{"formula": "Co₄PdSc₅", "sg": "P4/mmm", "case": "biaxially strained by -2% in the (001) plane", "xc": "N12", "V/N [A^3/atom]": 14.8}
{"formula": "Al₂GaO₆Sc", "sg": "P-3m1", "case": "uniaxial [0001] strain of -1.5%", "xc": "r2SCAN", "V/N [A^3/atom]": 9.9}
{"formula": "HfPtSe₆Sn", "sg": "R3", "case": "at a pressure of 3 GPa", "xc": "r2SCAN+D3(BJ)", "V/N [A^3/atom]": 22.9}
{"formula": "scandium monotelluride (ScTe)", "sg": "P6₃/mmc", "case": "biaxially strained by +1.5% in the (10-10) plane", "xc": "HISS", "V/N [A^3/atom]": 25.3, "lab value": "unstrained ScTe (P63/mmc): volume = 24.71 Å³/atom (293 K, diffraction)"}
{"formula": "scheelite-type calcium selenate", "xc": "AM05", "V/N [A^3/atom]": 12.6}
{"formula": "GaLuO₃", "sg": "C2/m", "xc": "PBEsol", "V/N [A^3/atom]": 12.0}
{"formula": "BeCu₂GeS₄", "sg": "Fmm2", "xc": "SevenNet-0 (machine-learned potential)", "V/N [A^3/atom]": 17.5}
{"formula": "S₄Se₂Sn₂Zr", "sg": "C2/m", "xc": "optB88-vdW", "V/N [A^3/atom]": 24.8}
{"formula": "AuCuNi₂Se₈", "sg": "C2/m", "xc": "PBEsol", "V/N [A^3/atom]": 18.9}
{"formula": "Al₂HfTi₂Zn₂", "sg": "P2/m", "xc": "r2SCAN", "V/N [A^3/atom]": 16.2}
{"formula": "Cd3Be2STe4", "sg": "Cm", "xc": "PET-OMAD-S (machine-learned potential)", "V/N [A^3/atom]": 26.8}
{"formula": "INiO₆Rb", "sg": "P312", "xc": "r2SCAN", "V/N [A^3/atom]": 15.3}
{"formula": "GeNbNi", "sg": "Pnma", "case": "biaxially strained by -1% in the (001) plane", "xc": "r2SCAN", "V/N [A^3/atom]": 14.0}
{"formula": "CoCu₅Ru₆", "sg": "Immm", "xc": "r2SCAN", "V/N [A^3/atom]": 12.6}
{"formula": "UPdSn", "sg": "P6/mmm", "xc": "PET-OMat-S (machine-learned potential)", "V/N [A^3/atom]": 20.9}
{"formula": "ordered Si₀.₅Sn₀.₅", "sg": "P-3m1", "case": "uniaxial [11-20] strain of -1%", "xc": "CHGNet 0.3.0 (machine-learned potential)", "V/N [A^3/atom]": 27.6}